RbB3S5 (P1), on the lattice of KB3S5 by HSE06 => calculated electronic band gap 3.52 eV
YTiMoIr2 (I-4m2) by r²SCAN+D3(BJ)-ATM => calculated electronic band gap 0.00 eV
Ag2In2SSeTe2 (P1, triclinic) by PBEsol (remark: doubtful: the gap is so narrow that the bands may be crossed or inverted) => calculated electronic band gap 0.06 eV
PRuSc (P-62m, hexagonal) by HSE06 => calculated electronic band gap 0.00 eV
Ge2Sn (I41/amd, tetragonal) by optPBE-vdW => calculated electronic band gap 0.00 eV
GaIr2SiSr2 (P4mm, tetragonal) by HISS => calculated electronic band gap 0.00 eV
AgAlS2 (R-3m, rhombohedral) by DSH => calculated electronic band gap 2.96 eV [experiment: AgAlS2 (I-42d): band gap 3.13 eV (single crystal, room-temperature gap)]
AlGaIn2Sb4 (P-4m2, tetragonal) by HSE06 => calculated electronic band gap 0.76 eV
Cu2O2Sr (I41/amd, tetragonal), uniaxially strained by +2% along [001] by B1WC => calculated electronic band gap 3.04 eV [experiment: unstrained Cu2O2Sr (I41/amd): band gap 3.3 eV]
Cu2Se4ZnZr (I-42m, tetragonal) by HSE12 => calculated electronic band gap 2.13 eV
AgTi (Pmma, orthorhombic), -2.4% equibiaxial strain in (010) by r2SCAN => calculated electronic band gap 0.00 eV
Ca5O6V (C2/m, monoclinic), +2% strain along [010], no Poisson relaxation by r²SCANh (remark: not the ground state) => calculated electronic band gap 2.48 eV